filled skutterudite EuRu4P12: theory against experiment

Lattice constant a. Calculations give 8.099 Å with PBE+U and 7.971 Å with DFT-LDA. In the lab it is 8.041 Å (X-ray diffraction).

Curie temperature. Calculations give 13 K with r²SCAN+U. Measurements give 17.8 K (filled skutterudite, single crystal, resistivity derivative) and 18 K (filled skutterudite, 151Eu Mössbauer).

Curie-Weiss temperature. Calculations give 17 K with r²SCAN+U. In the lab it is 18 K (filled skutterudite) and 21 K (filled skutterudite).

Net moment. Calculations give 0.391 μB/atom with DFT-LDA, 0.406 μB/atom with PBE+U, 0.398 μB/atom with r2SCAN meta-GGA and 0.399 μB/atom with HSE06 hybrid DFT. Experiment gives 0.253 μB (saturation moment per atom, filled skutterudite, 5 K, at 5 T, only about 60% of Eu orders, impurity phases suspected).